Computed values

1. orthorhombic Au2Ag [Fddd], magnesium dopant on a silver site, 1-in-8 replacement: HSE06 energy of substitution -1.36 eV
2. Ti3WSi8 [C222], neutral Ti vacancy (site 1 of 2), 24-atom cell, from the pure elements: PBEsol E_form 3.60 eV
3. tetragonal LaNi4Ge2 (101) surface [I4/mcm], 13.1 Å thick film: PBEsol electronic density of states near the Fermi level (within about 0.2 eV) 0.694 states/eV per atom
4. orthorhombic NbVN2 (100) surface [Imm2], 4.3 Å thick film: PBEsol average distance from each atom to its closest neighbor 2.008 angstrom, film thickness t from the outermost nuclear positions 2.802 angstrom, minimum atomic pair distance r_min 1.947 angstrom
5. monoclinic GdWO4Cl [C2/m]: PBEsol length of lattice vector a 10.30 angstrom, unit-cell parameter b 7.337 angstrom, unit-cell edge length c 6.869 angstrom; vs experiment: a = 10.322 Å (single crystal, single-crystal X-ray diffraction, on the paper's own axes)
6. cubic PtAg3 [Pm-3m], magnesium dopant on a silver site, 1-in-24 replacement: PBEsol electronic density of states near the Fermi level (within about 0.4 eV) 0.308 states/eV per atom
7. monoclinic Ba3Ag4Sn2 (001) surface [C2/m], 9.3 Å thick film: PBEsol surface energy σ 0.51 J m-2
8. ZrSn4S10, phosphorus dopant on a sulfur site (site 2 of 5) in a sheet, 1-in-20 replacement: optB86b-vdW theoretical energy gap between occupied and unoccupied states 0.173 eV
9. monoclinic ordered Zr0.75Ti0.25Te2 [C2/m], neutral fluorine interstitial, 24-atom simulation cell: vdW-DF3-opt2 electronic density of states near the Fermi level (within about 0.4 eV) 0.355 states/eV per atom
10. tetragonal ordered Ba0.5Sr0.5Ca2PSb [I4mm]: PBE0-1/3 ΔH_mix relative to BaCa2PSb (P4mm) and SrCa2PSb (P4mm) 4.759 meV/atom
11. monoclinic RbKAgP [P21/m]: r2SCAN mean atomic volume 29.7 A^3/atom
12. tetragonal SrRh2Zn2 (100) surface [I4/mmm], 10.6 Å thick film: r2SCAN average distance from each atom to its closest neighbor 2.610 angstrom, film thickness t from the outermost nuclear positions 8.469 angstrom, minimum atomic pair distance r_min 2.431 angstrom
13. monoclinic InAl5P5Sb [Cm], sulfur dopant on a phosphorus site (site 2 of 5), 1-in-15 replacement: r2SCAN theoretical width of the largest electronic gap close to EF 1.105 eV, theoretical energy gap between occupied and unoccupied states 0.000 eV
14. KLaTi2O6 [C2/m], S substituting for O (4-fold site), 1 in 18: TM (remark: doubtful: it includes the strain energy of another functional's geometry) energy of substitution 2.54 eV
15. tetragonal CaCoNiGe2 (100) surface [I-4m2], 7.9 Å thick film: MVS work function 4.16 eV
16. tetragonal ordered Hf2Ge0.5Si0.5 [P4/mcc], titanium dopant on a hafnium site, 1-in-16 replacement: r2SCAN+SOC (remark: doubtful: it includes the strain energy of another functional's geometry) energy of substitution 0.29 eV